According to DFT (PBEsol), Al1 In1 N2 (P3m1) (remark: without LO-TO splitting) has a highest phonon wavenumber at q = 0 (without LO–TO splitting) of 755 cm⁻¹.
According to MACE-MPA-0 (machine-learned potential), Ag1 Au3 Bi4 O8 (R-3m) (remark: without LO-TO splitting) has a highest phonon wavenumber at q = 0 (without LO–TO splitting) of 500 cm⁻¹.
According to DFT (PBEsol), Ca8Cu (Fm-3m) (remark: without LO-TO splitting) has a highest phonon wavenumber at q = 0 (without LO–TO splitting) of 193 cm⁻¹.
At the PET-MAD-S 1.6 (machine-learned potential) level, PtRh3Cu2Al10 (Amm2) (remark: without LO-TO splitting) shows a highest phonon wavenumber at q = 0 (without LO–TO splitting) of 381 cm⁻¹.
At the DFT (PBEsol) level, Co4 Fe1 Ni5 (P4/mmm) (remark: without LO-TO splitting) shows a highest phonon wavenumber at q = 0 (without LO–TO splitting) of 256 cm⁻¹.
At the PET-MAD-S 1.6 (machine-learned potential) level, Pb3SSe2 (P-3m1) (remark: without LO-TO splitting) shows a highest phonon wavenumber at q = 0 (without LO–TO splitting) of 196 cm⁻¹.
At the DFT (r2SCAN) level, Cl4 Cs2 O2 U1 (C2/m) (+2.25% (001) biaxial strain) (remark: without LO-TO splitting) shows a highest phonon wavenumber at q = 0 (without LO–TO splitting) of 912 cm⁻¹. Experimentally, unstrained Cl4 Cs2 O2 U1 (C2/m) has a highest zone-centre phonon of 922 cm⁻¹ (infrared spectroscopy).
At the PET-OMAD-S (machine-learned potential) level, Bi4 Li1 Pt3 Sr2 (P-4m2) (remark: without LO-TO splitting) shows a highest phonon wavenumber at q = 0 (without LO–TO splitting) of 389 cm⁻¹.
According to MACE-MPA-0 (machine-learned potential), Ba2CoPO6 (Fm-3m) (remark: without LO-TO splitting) has a highest phonon wavenumber at q = 0 (without LO–TO splitting) of 619 cm⁻¹.
According to PET-OMAD-S (machine-learned potential), Ag2 Pb1 S1 Se2 (Cmc2<sub>1</sub>) (remark: without LO-TO splitting) has a highest phonon wavenumber at q = 0 (without LO–TO splitting) of 238 cm⁻¹.
At the PET-OMat-S (machine-learned potential) level, Pt1 Rh1 Ta1 Zn1 (I-4m2) (remark: without LO-TO splitting) shows a highest phonon wavenumber at q = 0 (without LO–TO splitting) of 189 cm⁻¹.
At the Stillinger-Weber (force field) level, Hg3 S1 Se5 Zn3 (P3m1) (remark: without LO-TO splitting) shows a highest phonon wavenumber at q = 0 (without LO–TO splitting) of 344 cm⁻¹.